Within DFT (LDA), Ge2Sn (space group I41/amd) is found to have a density of states within about 0.2 eV of the Fermi energy of 0.092 states/eV per atom.
Y2Sc2InN5 (space group R3m, no. 160) was studied in hybrid DFT (HSE06), where its calculated energy gap equals 1.56 eV.
Within DFT (r2SCAN), Hf3NbCN3 (space group Pm-3m) is found to have a cell volume per atom of 11.5 Å3/atom.
MoZn8 (space group I4/mmm, no. 139) was studied in PET-OMat-S (machine-learned potential), where its minimum optical phonon frequency ω_min at the Γ point (imaginary modes negative) equals 77.73 cm-1.
NaMg2AlS4 (space group I-42m, no. 121) was studied in r2SCAN+D3(BJ) (remark: doubtful), where its directionally averaged hole effective mass (harmonic mean) equals 1.805 m₀.
Ba2Sr2P2O (space group I4/mmm, no. 139) (+2% biaxial (001) strain at constant perpendicular cell length) was studied in DFT (r2SCAN), where its strain energy equals 8.816 meV/atom and its average in-plane stress (tensile positive) equals 2.356 GPa.
VWRuC (space group P-6m2, no. 187) was studied in DFT (PBEsol), where its room-temperature resistivity equals 31.1 μΩ cm.
Within DFT (PBEsol), Sr2H2BrI (space group P4mm, no. 99) is found to have a calculated energy gap of 3.26 eV.
In experiments on AuPd (alloy, Fm-3m), the resistivity is 23.53 μΩ cm (293 K, recommended value from a critical evaluation of measurements). AuPd (space group I41/amd, no. 141) was studied in DFT (r2SCAN), where its room-temperature resistivity equals 3.4 μΩ cm.
Within CAM-B3LYP, Ga4NP2As (space group P-4m2) is found to have a calculated energy gap of 3.70 eV.
MnHgCl2 (space group C2/m, no. 12) ((010)-plane biaxial strain: +0.8%) was studied in DFT (PBEsol), where its highest phonon frequency at q = 0 for the cell used in the calculation equals 258.1 cm-1, its largest atomic spin magnetic moment equals 4.396 μB, its strain energy equals 0.250 meV/atom and its average in-plane stress (tensile positive) equals 0.192 GPa.
Cu3In (space group Pm-3m, no. 221) (lattice fixed to that of Cu3Al) was studied in DFT (PBEsol), where its room-temperature resistivity equals 3.2 μΩ cm.
CsCO3 (space group R-3c, no. 167) was studied in DFT (PBEsol), where its elastic stiffness coefficient c44 equals 4.73 GPa, its Hill-averaged Poisson ratio equals 0.382, its longitudinal sound speed in the polycrystalline material equals 2.531 km/s, its polycrystalline transverse sound velocity equals 1.107 km/s and its elastic-constant Debye temperature T_D equals 130.7 K.
Within hybrid DFT (HSE06), Ti2CuNi3Al2 (space group P-4m2) is found to have a minimum optical phonon frequency ω_min at the Γ point (imaginary modes negative) of 85.82 cm-1.
Experimentally, SrTiO3 (cubic, Pm-3m) has a formation enthalpy of -1670.7 kJ/mol (298 K). tetragonal strontium titanate (space group I4/mcm, no. 140) was studied in RPA@r2SCAN, where its heat of formation equals -3.40 eV/atom.
Within rVV10, ZrSn2S5Se (space group Cm, no. 8) (remark: doubtful: the gap is so narrow that the bands may be inverted) is found to have a directionally averaged hole effective mass (harmonic mean) of 0.524 m₀.
CrB3 (space group R-3m, no. 166) (lattice fixed to that of ReB3) was studied in hybrid DFT (HSE06) (remark: doubtful: the average over energy may be far from the value at the Fermi level itself, and can even change the other way), where its density of states within about 0.2 eV of the Fermi energy equals 0.120 states/eV per atom.
Ga4SnSb2Te (space group I-42m) (at 8 GPa) was studied in WC+SOC, where its calculated E_g (direct) equals 0.461 eV.
CaZnSn (space group P63/mmc, no. 194) was studied in LDA (VWN), where its density of states within about 0.2 eV of the Fermi energy equals 0.227 states/eV per atom.
Li2HgSiSe2Te2 (space group Fmm2, no. 42) was studied in DFT (r2SCAN) (remark: doubtful), where its directionally averaged hole effective mass (harmonic mean) equals 0.728 m₀.
Ti2CuGe (space group P4/mmm) (-0.5% biaxial strain in the (001) plane) was studied in optPBE-vdW, where its density of states within about 0.2 eV of the Fermi energy equals 1.017 states/eV per atom, its mean Fermi speed equals 2.574 10⁵ m/s, its strain energy equals 0.268 meV/atom and its average in-plane stress (tensile positive) equals -0.542 GPa.
Within MACE-MPA-0 (machine-learned potential), PbZn3TeSeS2 (space group Pm, no. 6) is found to have a cell volume per atom of 26.3 Å3/atom.
Within SevenNet-l3i5 (machine-learned potential), Zr2Fe2Al (space group Immm, no. 71) is found to have an isotropic shear modulus μ (Hill approximation) of 30.10 GPa, an isotropic Young's modulus in the Voigt–Reuss–Hill (VRH) scheme of 83.63 GPa, a Hill-averaged Poisson ratio of 0.389, a longitudinal sound speed in the polycrystalline material of 5.035 km/s, a polycrystalline transverse sound velocity of 2.144 km/s and an elastic-constant Debye temperature T_D of 284.6 K.
Within vdW-DF, HfTi3Ge2C6 (space group P3m1, no. 156) (lattice fixed to that of HfTi3Si2C6) is found to have a calculated E_g (direct) of 1.025 eV.
Within MN15-L, Ga2AlP2As (space group I-4m2, no. 119) is found to have an electron effective mass m* of 0.34 m₀.
CsRb2MgBr5 (space group Immm, no. 71) ((100)-plane biaxial strain: -1.5%) was studied in PBEsol+D3(BJ), where its calculated energy gap equals 3.73 eV.
Ti2MoPt (space group Fm-3m) was studied in hybrid DFT (HSE06), where its density of states within about 0.2 eV of the Fermi energy equals 0.195 states/eV per atom and its mean Fermi speed equals 4.361 10⁵ m/s.
MgPtCu2 (space group P4/mmm, no. 123) was studied in WC, where its cell volume per atom equals 13.4 Å3/atom.
PbF4 (lead tetrafluoride) (space group I41/amd, no. 141) was studied in r2SCAN0, where its calculated energy gap equals 4.65 eV.
Ta2ZrV2N5 (space group P3m1, no. 156) was studied in TM, where its heat of formation equals -1.23 eV/atom.
Within hybrid DFT (HSE06), Sr4MgCdP2As2 (space group Pm, no. 6) is found to have an electron effective mass m* of 0.27 m₀.
TaCoIr2 (space group I-4m2, no. 119) was studied in rMS-RPBEl, where its density of states within about 0.2 eV of the Fermi energy equals 0.825 states/eV per atom and its mean Fermi speed equals 2.704 10⁵ m/s.